DFT results

Al3Ga2InP6 [Pmm2]
functional: PET-OMAD-S (machine-learned potential)
atomic volume: 21.1 Å³ per atom

ordered ZrSi1.5Ge0.5C2 [R3m], under 6 GPa
functional: PET-OMat-S (machine-learned potential)
atomic volume: 14.2 Å³ per atom

Al7P2As2Sb3 [I-4m2]
functional: DFT-PBEsol
atomic volume: 24.6 Å³ per atom

SnGe3SeTe3 [Pm], -0.5% biaxial strain in the (001) plane
functional: rVV10
atomic volume: 29.7 Å³ per atom

K3NaW2O8 [P-3m1]
functional: DFT-PBEsol
atomic volume: 17.2 Å³ per atom
measured: K3NaW2O8 (C2/c): volume 17.39 Å³/atom (293 K, diffraction)

GaIn2N3 [Cmc2_1]
functional: DFT-PBEsol
atomic volume: 14.0 Å³ per atom

Cu2In4BiSbTe4 [C222]
functional: PET-MAD-S 1.6 (machine-learned potential)
atomic volume: 32.3 Å³ per atom

strontium zinc oxide (SrZnO2) [R-3m], under 6 GPa
functional: hybrid DFT (HSE06)
atomic volume: 17.3 Å³ per atom
measured: SrZnO2 (Pnma) at ambient pressure: volume 13.90 Å³/atom (diffraction)